Computed values

- Al6P4SbAs (Cm): rVV10 (remark: doubtful) mean electron mass 0.33 electron masses
- BaSe3 (P-421m), +2.25% biaxial strain in the (001) plane, other dimensions held: GGA-PBEsol (remark: without LO-TO splitting) top optical phonon 239 cm⁻¹
- TiK2F6 (P-3m1), +3% shear strain between [11-20] and [1-100]: GGA-PBE energy relative to the unstrained cell 0.710 meV/atom, shear stress 0.494 GPa
- GaInPAs (Pmm2): DFT-LDA lowest optical phonon at the zone centre (negative if imaginary) 67.74 cm⁻¹
- Nb2TaC3 (Immm), -3.6% biaxial strain in the (100) plane, other dimensions held: MACE-MPA-0 (machine-learned potential) energy relative to the unstrained cell 83.67 meV/atom, mean in-plane stress, positive in tension -35.32 GPa
- CdGeSb2Se5 (P3m1): rev-vdW-DF2 (remark: doubtful: the gap is so narrow that the bands may be inverted) hole mass (harmonic mean over directions) 0.366 m_e
- AgNaB2Te4 (I422): GGA-PBEsol density of states within about 0.2 eV of the Fermi level 0.092 states/eV per atom
- SnGe3Si8 (P3m1): GGA-PBEsol lattice constant a 3.930 Å, lattice constant c 19.54 Å, density 3.567 g/cm³, mean distance to the nearest neighbour 2.394 Å, shortest distance from Si to its first shell of neighbours 2.351 Å, longest distance from Si to its first shell of neighbours 2.590 Å
- ZrSrO3 (Cmcm): GGA-PBEsol volume 13.8 Å³ per atom [observed: ZrSrO3 (Pnma): volume = 13.79 Å³/atom (diffraction)]
- GaAlBa (P-6m2): vdW-DF2 volume 32.5 Å³ per atom
- SnHfS2Se2 (P3m1), -1.5% biaxial strain in the (0001) plane: PBEsol0 calculated smallest direct gap 2.693 eV
- Föppl-structure LiO: GGA-PBE volume 8.3 Å³ per atom [observed: volume = 8.47 Å³/atom (diffraction)]
- rocksalt PbSe, +2% biaxial strain in the (111) plane: RPBE energy relative to the unstrained cell 4.948 meV/atom, mean in-plane stress, positive in tension 1.262 GPa
- ThHf2O6 (C2/m): r²SCAN (remark: doubtful) mean electron mass 2.33 electron masses
- NbVC2 (P-6m2), at 15 GPa: GGA-PBE lattice constant a 2.907 Å, lattice constant c 5.460 Å, density 6.978 g/cm³, mean distance to the nearest neighbour 2.136 Å, shortest distance from V to its first shell of neighbours 2.108 Å, longest distance from V to its first shell of neighbours 2.108 Å
- PtTiS4 (P2/m): HSE calculated band gap 0.91 eV
- AuNi3 (Fm-3m): PET-OMat-S (machine-learned potential) volume 12.6 Å³ per atom
- MnI2 (P-3m1), at 8 GPa: rev-vdW-DF2 (remark: not the ground state) volume 26.7 Å³ per atom
- CrSb (Cmcm): GGA-PBEsol density 7.470 g/cm³, mean distance to the nearest neighbour 2.691 Å, lattice constant a 3.943 Å, lattice constant b 6.835 Å, lattice constant c 5.733 Å, shortest distance from Cr to another atom 2.691 Å [observed: CrSb (P63/mmc): density = 7.11 g/cm³]
- NbTa2VO8 (Cmmm), -3% biaxial strain in the (010) plane: revPBE net moment 0.24 μB per atom
- PtVS4 (P2/m), at 6 GPa: GGA-PBE density of states within about 0.2 eV of the Fermi level 0.434 states/eV per atom, spin polarisation near the Fermi level 69.12 %, largest spin moment on one atom 1.120 μB
- Ti2PbSrO6 (Imm2): GGA-PBEsol (remark: without LO-TO splitting) top optical phonon 814 cm⁻¹
- YHF (F-43m), at 12 GPa: MACE-MPA-0 (machine-learned potential) volume 11.9 Å³ per atom
- IrCu (P-6m2): r²SCAN density of states within about 0.2 eV of the Fermi level 1.133 states/eV per atom, mean Fermi velocity 3.085 10⁵ m/s
- Gd2O2Te (I4/mmm), on the lattice of La2O2Te: GGA-PBE calculated band gap 0.62 eV
- LuTe (Fm-3m), on the lattice of LuSe: GGA-PBEsol mean distance to the nearest neighbour 2.774 Å, mean distance from the Te site to its 6 nearest neighbours 2.774 Å
- ZnCu2Li (P4/mmm): SevenNet-l3i5 (machine-learned potential) (remark: without LO-TO splitting) top optical phonon 439 cm⁻¹
- Pd5CoGe3 (Amm2): r²SCAN density of states within about 0.2 eV of the Fermi level 0.464 states/eV per atom
- Li2TaNbO6 (R3), +2.25% biaxial strain in the (11-20) plane, other dimensions held: HSE06@PBE calculated band gap 5.31 eV
- GeSi2N4 (P21/m), -0.8% uniaxial strain along [010]: GGA-PBEsol longest distance from N to its first shell of neighbours 1.850 Å, mean transverse strain 0.156 %
- Mg4TeSe3 (P-43m): GGA-PBEsol hole mass (harmonic mean over directions) 0.461 m_e, shear modulus (Hill average) 14.12 GPa, Young's modulus (Hill average) 38.31 GPa, elastic constant C11 55.30 GPa, elastic constant C12 39.26 GPa
- AuCd3 (Pm-3m): GGA-PBE density of states within about 0.2 eV of the Fermi level 0.322 states/eV per atom